Crystal & Symmetry & System & Method & Remark & Result & observed \\
\hline
2H-GaS & - & Pb on the S site, 1 of 16 replaced & rev-vdW-DF2 & doubtful: the moment doesn't fit the electron count, so bands are partly filled on this k-mesh & net spin moment of the cell 0.625 μB; largest spin moment on one atom 0.113 μB & - \\
Zr$_2$Si & I4/mcm & Co on the Si site, 1 of 8 replaced & PBEsol & - & density of states within about 0.4 eV of the Fermi level 0.802 states/eV per atom & - \\
PdIrHfSc & F-43m & (110) facet, 6.9 Å thick film & HSE06 & doubtful: it includes the strain energy of another functional's geometry & surface energy 1.56 J/m² & - \\
Sc3Zr3MnSb2 & P-62m & - & PBEsol & doubtful: it relaxed to a cell whose proportions differ from the given one's by over 8% & formation energy -0.55 eV per atom & - \\
Zn$_6$S$_5$Se & P1 & - & HSE06 & - & calculated widest gap near the Fermi level 2.781 eV; calculated gap between filled and empty levels 2.781 eV & - \\
MgHfRhGa & F-43m & neutral Hf vacancy, 32-atom cell & r2SCAN+SOC & - & density of states within about 0.4 eV of the Fermi level 0.483 states/eV per atom & - \\
Cu3Au-type InPt$_3$ & - & Bi on the Pt site, 4.17% Bi-doped & HSE06 & - & density of states within about 0.4 eV of the Fermi level 0.377 states/eV per atom & - \\
AlSiCN & P3m1 & (11-20) surface, 9.3 Å film & PBEsol & - & surface energy 2.58 J/m² & - \\
ordered Mg$_{0.5}$Zn$_{0.5}$O & Pmc2$_1$ & N on the O site (next to 3 Mg and 1 Zn), 1 of 16 replaced & HSE06 & doubtful & calculated widest gap near the Fermi level 1.897 eV & Mg0.5Zn0.5O (alloy, P63mc): band gap = 4.5 eV (film) \\
InB$_4$Sb$_5$ & Imm2 & (100) facet, 3.7 Å thick film & HSE06 & doubtful: this k-mesh is coarse for a metal & ionization potential 5.34 eV & - \\
Y2PdCuAl4 & Amm2 & Ga substituting for Al (12-fold site), 1 in 16 & r2SCAN & - & substitution energy -0.08 eV & - \\
LaHI$_2$ & - & 2D sheet & r2SCAN & - & electron affinity 3.25 eV & - \\
Al$_6$PAs$_4$Sb & Pm & Ge on the Sb site, 1 of 4 replaced & r2SCAN & - & lattice constant a 7.039 Å; lattice constant b 3.988 Å; lattice constant c 9.935 Å; mean distance from the doped site to its 4 nearest neighbours 2.449 Å; change in volume per atom -0.991 % & - \\
LiAgPb2Cl6 & R3 & S substituting for Cl (site 2 of 2), 1 in 18 & r2SCAN & - & net spin moment of the cell 1 μB; largest spin moment on one atom 0.338 μB & - \\
MgCN$_2$ & F222 & - & r2SCAN & - & volume 13.9 Å³ per atom & - \\
AlGa$_2$InO$_6$ & C2/c & (001) facet, 10.4 Å thick film & HISS & - & electron affinity 4.17 eV & - \\
Al$_8$Cr & I4/mmm & (001) facet, 3.9 Å thick film & r2SCAN+rVV10 & - & largest spin moment on one atom 3.787 μB & - \\
Co$_2$NbMg & Fm-3m & (110) facet, 4.2 Å thick film & HSE06 & - & density of states within about 0.2 eV of the Fermi level 0.425 states/eV per atom; spin polarisation near the Fermi level -31.19 %; largest spin moment on one atom 1.594 μB & - \\
Co6ZrSi4 & P-6m2 & neutral Si vacancy (6-fold site), 33-atom cell, from the pure elements & BLYP & doubtful: it includes the strain energy of another functional's geometry & formation energy 2.18 eV & - \\
Pd$_6$Ba$_2$SiAs & R-3m & neutral Ba monovacancy, simulation box of 30 atoms & SCAN+rVV10 & - & density of states within about 0.4 eV of the Fermi level 0.329 states/eV per atom & - \\
CoSe & - & As substituting for Se in a sheet, 1 in 18 & r2SCAN+SOC & doubtful: it includes the strain energy of another functional's geometry & substitution energy 0.40 eV & - \\
CdCu$_2$SiS$_4$ & Pmn2$_1$ & Sb on the Cd site, 1 of 4 replaced & optB86b-vdW & - & net spin moment of the cell 0.998 μB; largest spin moment on one atom 0.232 μB & - \\
PdSc$_3$O & I4/mcm & - & SevenNet-l3i5 (machine-learned potential) & - & shear modulus (Hill average) 30.81 GPa; Young's modulus (Hill average) 82.99 GPa; elastic constant C11 145.2 GPa; elastic constant C12 58.49 GPa; elastic constant C13 71.86 GPa; elastic constant C33 119.8 GPa & - \\
Cu$_4$Au$_4$Ge & I4/mmm & (001) facet, 3.8 Å thick film & r2SCAN & - & surface energy 1.20 J/m² & - \\
InPd$_6$La$_2$ & P-3m1 & (10-11) facet, 15.5 Å thick film & PBEsol & - & work function 2.96 eV & - \\
VTa$_2$O$_6$ & P4$_2$/mnm & Mo on the vanadium site, 1 of 4 replaced & HSE06 & not the ground state & calculated widest gap near the Fermi level 0.943 eV; calculated gap between filled and empty levels 0.943 eV; net spin moment of the cell 11 μB; largest spin moment on one atom 2.342 μB & - \\
SbTeCl & P3m1 & 2D sheet, 2L & r2SCAN+D3(BJ) & - & mean distance to the nearest neighbour 2.905 Å; height between the outermost atoms 9.686 Å; mean spacing of the layers 6.373 Å & - \\
Al$_4$CdAs$_4$Se & R3m & (11-20) facet, 8.1 Å thick film & PBEsol & - & ionization potential 5.47 eV & - \\
Ni$_4$CoSc$_5$ & P4/mmm & (110) facet, 6.6 Å thick film & r2SCAN & - & density of states within about 0.2 eV of the Fermi level 0.721 states/eV per atom; spin polarisation near the Fermi level -2.42 %; largest spin moment on one atom 1.249 μB & - \\
matlockite-type BaFBr & P4/nmm & - & HSE06@PBE & - & calculated widest gap near the Fermi level 6.071 eV; calculated gap between filled and empty levels 6.071 eV & band gap = 8.3 eV (excitation spectrum threshold) \\
Al$_4$SbTe$_3$ & I4/mmm & - & r2SCAN & - & density 5.192 g/cm³; mean distance to the nearest neighbour 2.880 Å; lattice constant a 5.811 Å; lattice constant c 11.60 Å; mean distance from Al to its 6 nearest neighbours 2.904 Å & - \\
Sn$_4$InNi$_2$Y$_4$ & P-1 & neutral In self-interstitial, 33-atom simulation cell, with respect to the elemental phases & PBEsol & - & formation energy 1.36 eV & - \\